Calculated properties

HSE06 gives intermetallic Ba$_2$Au$_2$Sn (Immm) (-3% (100) biaxial strain) (remark: without LO-TO splitting) a top zone-centre optical mode of 116 1/cm. CHGNet 0.3.0+D3(BJ) (machine-learned potential) predicts that chalcopyrite CuGaSe$_2$ (I-42d) (under uniaxial strain of -1.6% in the [100] direction) (remark: without LO-TO splitting) has a top zone-centre optical mode of 200 1/cm. In the lab, unstrained CuGaSe2 (I-42d) shows a highest zone-centre phonon of 257 cm⁻¹ (polarised infrared reflectivity). PET-OMAD-S (machine-learned potential) gives intermetallic Li$_3$Tl (Fm-3m) (P = 3 GPa) (remark: without LO-TO splitting) a top zone-centre optical mode of 383 1/cm. PET-OMat-S (machine-learned potential) gives InGaNSb (Pmn2$_1$) (remark: doubtful: it relaxed to a cell whose proportions differ from the given one's by over 8%; without LO-TO splitting) a top zone-centre optical mode of 594 1/cm. r2SCAN gives Rb$_4$HCl$_2$Br (P2/m) (+1% [100] uniaxial strain, lateral dimensions fixed) (remark: without LO-TO splitting) a top zone-centre optical mode of 443 1/cm. MACE-MPA-0 (machine-learned potential) predicts that In$_5$P$_2$As$_3$ (Cm) (P = 6 GPa) (remark: without LO-TO splitting) has a top zone-centre optical mode of 350 1/cm. PET-OMAD-S (machine-learned potential) predicts that α-Al$_4$SiC$_4$ (-1.5% (0001) biaxial strain) (remark: without LO-TO splitting) has a top zone-centre optical mode of 862 1/cm. r2SCAN gives rock-salt MgSe (remark: without LO-TO splitting) a top zone-centre optical mode of 184 1/cm. rigid-ion Morse (force field) gives CaZrO$_3$ (calcium zirconium oxide) (R-3) (remark: without LO-TO splitting) a top zone-centre optical mode of 760 1/cm. SevenNet-0 (machine-learned potential) gives InAlN$_2$ (indium aluminum nitride) (R3m) (remark: without LO-TO splitting) a top zone-centre optical mode of 724 1/cm. HSE06 gives Ti3N (Cmmm) (remark: without LO-TO splitting) a top zone-centre optical mode of 708 1/cm. PET-MAD-S 1.6 (machine-learned potential) predicts that Cd3ZnSe3Te (Pm) (-1.6% biaxial strain in the (010) plane) (remark: without LO-TO splitting) has a top zone-centre optical mode of 214 1/cm. r2SCAN+rVV10 gives BiGa3Te6 (R3m) (remark: without LO-TO splitting) a top zone-centre optical mode of 182 1/cm. HSE03 predicts that intermetallic Au$_2$Cd$_3$ (P-3m1) (remark: without LO-TO splitting) has a top zone-centre optical mode of 150 1/cm. SevenNet-l3i5+D3(BJ) (machine-learned potential) predicts that CuTaO$_3$ (copper tantalum oxide) (R-3c) (remark: without LO-TO splitting) has a top zone-centre optical mode of 806 1/cm. PBEsol predicts that AgCuZnSnSe4 (I-4) (remark: without LO-TO splitting) has a top zone-centre optical mode of 216 1/cm. r2SCAN gives BaCu$_2$Se$_2$ (barium copper selenide) (P-3m1) (remark: without LO-TO splitting) a top zone-centre optical mode of 184 1/cm. HISS gives intermetallic AuZn$_3$ (Pm-3m) (remark: without LO-TO splitting) a top zone-centre optical mode of 178 1/cm. r2SCAN gives HfZrO$_4$ (hafnium zirconium oxide) (I-4m2) (P = 7.5 GPa) (remark: without LO-TO splitting) a top zone-centre optical mode of 683 1/cm. r2SCAN predicts that TiAgB (titanium silver boride) (Cmcm) (remark: without LO-TO splitting) has a top zone-centre optical mode of 851 1/cm. PBEsol gives CuCo2Al3 (P4/mmm) (remark: without LO-TO splitting) a top zone-centre optical mode of 387 1/cm. PET-OMAD-S+D3(BJ) (machine-learned potential) predicts that beta-SrBr$_2$ (remark: without LO-TO splitting) has a top zone-centre optical mode of 118 1/cm. MACE-MPA-0 (machine-learned potential) predicts that SrHg2In2 (I4/mmm) (on the lattice of SrHg2Al2) (remark: without LO-TO splitting) has a top zone-centre optical mode of 178 1/cm. MEAM (force field) predicts that isoferroplatinum (FePt$_3$) (-1.6% (001) biaxial strain) (remark: not the ground state; without LO-TO splitting) has a top zone-centre optical mode of 222 1/cm. PBEsol predicts that SnGe$_4$C (I-4m2) (P = 1 GPa) (remark: without LO-TO splitting) has a top zone-centre optical mode of 470 1/cm. SevenNet-0 (machine-learned potential) predicts that intermetallic HfZrMoPd (P4mm) (remark: doubtful: it relaxed to a cell whose proportions differ from the given one's by over 8%; without LO-TO splitting) has a top zone-centre optical mode of 169 1/cm. PBEsol predicts that TiSi$_4$C$_5$ (Cm) (remark: without LO-TO splitting) has a top zone-centre optical mode of 1059 1/cm. r2SCAN gives Y$_2$LuAlO$_6$ (yttrium lutetium aluminum oxide) (R-3) (+2% (10-10) biaxial strain) (remark: without LO-TO splitting) a top zone-centre optical mode of 670 1/cm. HSE06 gives Pb$_4$CdSTe$_4$ (R3m) (shear strain of +2.4% between the [11-20] and [1-100] directions) (remark: without LO-TO splitting) a top zone-centre optical mode of 194 1/cm. rev-vdW-DF2 predicts that Ca$_3$InN (calcium indium nitride) (Pm-3m) (remark: without LO-TO splitting) has a top zone-centre optical mode of 281 1/cm. r2SCAN predicts that Cu$_2$MgSiO$_4$ (C2/m) (remark: without LO-TO splitting) has a top zone-centre optical mode of 790 1/cm. HSE12s gives intermetallic SrMgTaPt$_2$ (I-4m2) (remark: without LO-TO splitting) a top zone-centre optical mode of 304 1/cm.